Simulation summary

PBE run on Ba2AlNbO6 (P4/mmm), on the lattice of Pb2AlNbO6 finished: C33 = 290.6 GPa, C44 = 128.9 GPa
PBEsol run on Ta2Al3 (P4/m) finished: C33 = 205.4 GPa, C44 = 113.8 GPa
r²SCAN run on AlB2-type HfB2 (P6/mmm) finished: C33 = 470.3 GPa, C44 = 273.5 GPa, polycrystalline Poisson's ratio ν (Hill average) = 0.131, longitudinal acoustic velocity (polycrystalline average) = 7.329 km s⁻¹, v_t (polycrystal) = 4.776 km s⁻¹, θ_D from the mean sound velocity = 727.1 K [measured: Poisson's ratio = 0.12 (polycrystal), Debye temperature = 499 K (calorimetric, low temperature, acoustic modes only convention, low-temperature heat capacity)]
r2SCAN+D3(BJ) run on ScCu2InO4 (P-3m1) finished: C33 = 383.4 GPa, C44 = 18.59 GPa, polycrystalline Poisson's ratio ν (Hill average) = 0.366, longitudinal acoustic velocity (polycrystalline average) = 6.086 km s⁻¹, v_t (polycrystal) = 2.800 km s⁻¹, θ_D from the mean sound velocity = 399.0 K
LDA run on Ca2PCl (P3m1) finished: C33 = 82.81 GPa, C44 = 1.59 GPa, polycrystalline Poisson's ratio ν (Hill average) = 0.397
PBE run on Mg3Cu2O5 (I4/mmm) finished: C33 = 264.5 GPa, C44 = 98.48 GPa, polycrystalline Poisson's ratio ν (Hill average) = 0.255, longitudinal acoustic velocity (polycrystalline average) = 7.537 km s⁻¹, v_t (polycrystal) = 4.319 km s⁻¹, θ_D from the mean sound velocity = 669.3 K
PBE run on GaAlSb2 (R3m) finished: C33 = 95.76 GPa, C44 = 25.73 GPa, polycrystalline Poisson's ratio ν (Hill average) = 0.243, Vickers hardness H_V from an empirical formula = 4.375 GPa, longitudinal acoustic velocity (polycrystalline average) = 4.266 km s⁻¹, v_t (polycrystal) = 2.484 km s⁻¹ [measured: Al0.5Ga0.5Sb (alloy, F-43m): Knoop hardness = 335 kgf/mm² (polycrystal)]
PBE+D3(BJ) run on HfSnSSe3 (P3m1) finished: C33 = 38.82 GPa, C44 = 11.40 GPa, polycrystalline Poisson's ratio ν (Hill average) = 0.232
PBEsol run on Y3AlN4 (P3m1) finished: C33 = 110.8 GPa, C44 = 64.66 GPa, polycrystalline Poisson's ratio ν (Hill average) = 0.378, longitudinal acoustic velocity (polycrystalline average) = 5.954 km s⁻¹, v_t (polycrystal) = 2.641 km s⁻¹, θ_D from the mean sound velocity = 353.2 K
PBEsol run on NaAsSe2 (R-3m) finished: C33 = 66.22 GPa, C44 = 25.47 GPa, polycrystalline Poisson's ratio ν (Hill average) = 0.245, longitudinal acoustic velocity (polycrystalline average) = 4.169 km s⁻¹, v_t (polycrystal) = 2.422 km s⁻¹, θ_D from the mean sound velocity = 282.9 K
PBE run on WAl5 (P6_322) finished: C33 = 284.3 GPa, C44 = 107.2 GPa
PBE run on AlGaN2 (R-3m) finished: C33 = 559.0 GPa, C44 = 132.9 GPa, polycrystalline Poisson's ratio ν (Hill average) = 0.214, longitudinal acoustic velocity (polycrystalline average) = 8.874 km s⁻¹, v_t (polycrystal) = 5.352 km s⁻¹, θ_D from the mean sound velocity = 844.2 K
PBEsol run on SiGe (P-6m2) finished: C33 = 187.9 GPa, C44 = 43.75 GPa, polycrystalline Poisson's ratio ν (Hill average) = 0.219, Vickers hardness H_V from an empirical formula = 8.483 GPa, longitudinal acoustic velocity (polycrystalline average) = 6.300 km s⁻¹, v_t (polycrystal) = 3.778 km s⁻¹
PBEsol run on In2AlN3 (P3m1) finished: C33 = 311.6 GPa, C44 = 52.75 GPa, polycrystalline Poisson's ratio ν (Hill average) = 0.315, Vickers hardness H_V from an empirical formula = 9.682 GPa, longitudinal acoustic velocity (polycrystalline average) = 6.285 km s⁻¹, v_t (polycrystal) = 3.268 km s⁻¹
PBEsol run on LuBi2O4Cl (P4/mmm) finished: C33 = 92.23 GPa, C44 = 24.81 GPa, polycrystalline Poisson's ratio ν (Hill average) = 0.276, longitudinal acoustic velocity (polycrystalline average) = 3.887 km s⁻¹, v_t (polycrystal) = 2.163 km s⁻¹, θ_D from the mean sound velocity = 284.3 K
PBE run on Cd2ZnS3 (I-4m2) finished: C33 = 77.47 GPa, C44 = 29.43 GPa, polycrystalline Poisson's ratio ν (Hill average) = 0.340, longitudinal acoustic velocity (polycrystalline average) = 4.400 km s⁻¹, v_t (polycrystal) = 2.169 km s⁻¹, θ_D from the mean sound velocity = 251.3 K